Simulation summary

NiTaO₄ [I4₁md], temperature: 300; DFT-HSE06 (remark: without scattering by spins); HSE06 BTE lattice thermal conductivity κL in the best-conducting direction at 300 K: 13.20 W/m-K; mean phonon thermal conductivity κph at 300 K for isotopically pure material (Boltzmann transport, HSE06): 10.75 W/m-K; lattice thermal conductivity κa at 300 K (Boltzmann transport, HSE06 hybrid functional): 9.44 W/m-K; κph,b (300 K, HSE06 BTE): 9.44 W/m-K; lattice thermal conductivity along the c axis at 300 K (BTE, HSE06): 13.20 W/m-K
NaMgBr2Cl [Pnma]; DFT-r2SCAN; shear modulus: 16 GPa; modulus of elasticity in tension: 42 GPa
La₃Ru₂P₂O₄ [I4/mmm], spin-orbit: if heavy; phonons alone in r2SCAN, at 300 K; ρph(300 K) from r2SCAN with any SOC correction: 30.68 μΩ-cm; electronic mean free path ℓ at T = 300 K from r²SCAN, with any spin–orbit coupling correction included: 12.6 nm
orpiment (diarsenic trisulfide); r2SCAN+rVV10; average volume per atom: 23.6 A^3/atom; vs lab value: volume = 23.14 Å³/atom (diffraction)
AgSi₂P₃ [Cmc2₁]; HSE06+D3; formation energy: -0.15 eV per atom
CoPtO₃ [R3̄], element: O, hole: whole; r2SCAN, with a whole hole; O K-edge energy at the first inflection point (full core hole): 530.6 eV; position of the first O K-edge XANES peak (full core hole): 531.0 eV; absorption cross-section at the first O K-edge peak with a full core hole: 1.821 Mb; photon energy of the most intense O 1s NEXAFS resonance with a full core hole: 531.0 eV
Ba3PdO4 [Pmmm]; r2SCAN+rVV10; average volume per atom: 18.2 A^3/atom
PbInSeI [P2₁/m]; Boltzmann equation in r2SCAN+rVV10; average relative linewidth ⟨Γ/ω⟩ at 300 K from the r2SCAN phonon Boltzmann equation: 8.50 %
K5Li2Te2 [P4/nmm]; DFT-r2SCAN; average volume per atom: 45.1 A^3/atom
RaPbF6 [R-3], (10-10) surface; DFT-r2SCAN; surface formation energy: 0.33 J/m²
AuInSiTe₄ [P222]; DFT-r2SCAN; density: 6.16 g/cm³; E_compound − E_competing phases: 59 meV/atom; energy of cohesion: 2.98 eV per atom
Rb₃Zn₄As₄I [P4/mmm]; phonons alone in r2SCAN, at 300 K; electronic mean free path ℓ at T = 300 K calculated with r²SCAN: 8.7 nm